Compound	Symmetry	System	Functional	Result	experiment
PtLiH2	No. 123	-	r2SCAN	mean atomic volume 8.8 Å3/atom	-
ReLuB4	No. 65	-	PBEsol	mean atomic volume 9.8 Å3/atom	-
silver potassium carbonate	No. 174	-	HSE06+D3	calculated minimum direct band gap 4.68 eV; D_calc 3.80 g/cc; E_compound − E_competing phases 34 meV atom⁻¹	KAgCO3 (phase not stated): density 3.769 g/cm³
ScOBr	Pmmn	-	vdW-DF3-opt2	calculated VBM–CBM gap 3.21 eV	-
CeInNSe2	P4/nmm	-	Boltzmann equation in r2SCAN	directionally averaged lattice contribution to the thermal conductivity at 300 K (DFT, r2SCAN) 2.22 W/(m K)	-
HgLi2GeTe4	No. 82	-	r2SCAN+rVV10	net magnetic moment μ 0.00 μ_B/atom	-
Y2SiCl2	No. 166	temperature: 600	a constant relaxation time in r2SCAN with spin-orbit coupling	undoped Seebeck coefficient at 600 K -224 uV/K	-
ZnMg2Te	No. 225	-	r2SCAN+rVV10, for the best-conducting or the mean polarisation	energy of the first plasmon for the polarisation of highest conductivity or averaged over polarisations 14.34 eV	-
LaBiOSe2	P4/nmm	-	r2SCAN	calculated VBM–CBM gap 0.92 eV	-
ZnC2N4H2	No. 14	-	r2SCAN+rVV10	net magnetic moment μ 0.00 μ_B/atom	-
bismuth orthotantalate	No. 15	-	r2SCAN	mean atomic volume 13.9 Å3/atom	BiTaO4 (Pnna): volume 13.72 Å³/atom (diffraction)
Be2RbF5	No. 5	-	r2SCAN	net magnetic moment μ 0.00 μ_B/atom	-
CuMn2LiAs2	No. 72	-	r2SCAN, averaged at 300 K	⟨m_h*⟩ 1.10 m₀	-
Zr3B4C	R-3m	-	a learned potential, quasi-harmonic to first order, on a structure that the potential relaxed and DFT didn't	axial thermal expansivity (1/c)(dc/dT) at 300 K from an ML potential 5.8 10⁻⁶/K	-
Ga2Sr3Se6	No. 15	-	the Wannier-Mott model (on r2SCAN's masses and permittivity)	E_b (Wannier-Mott) 0.149 eV; exciton Bohr radius (Wannier-Mott model) 8.7 angstrom	-
TiFeGe	P-62m	-	r2SCAN	mean atomic volume 14.1 Å3/atom	-
CdHf2	No. 139	-	r2SCAN	E_form -0.09 eV/atom	-
KNi2CoO6	Cmcm	-	r2SCAN+U	calculated minimum direct band gap 1.97 eV	-
Cd3TeO6	R-3	-	r2SCAN+rVV10	net magnetic moment μ 0.00 μ_B/atom	-
xenotime-type scandium orthoarsenate	-	-	an optimally tuned hybrid (PBE-based)	tuned fraction of short-range exact exchange 28.7 %; quadratic spread of the Wannier function used to tune the functional 0.94 Å²	-
IrYP	No. 187	NM calculation	r2SCAN	E_form -1.29 eV/atom	-
zeta′-SnAu5	-	-	r2SCAN	E_form -0.01 eV/atom	formation enthalpy -34.8 kJ/mol, or -0.0601 eV/atom (ζ′, hcp)
Na2Zn3As2Te	P63mc	-	r2SCAN	D_calc 4.69 g/cc; E_compound − E_competing phases -2 meV atom⁻¹; atomization energy per atom 2.39 eV/atom	-
lithia	No. 225	-	PBEsol	E_form -1.87 eV/atom	formation enthalpy -142.4 kcal/mol (fluorite type, 298 K)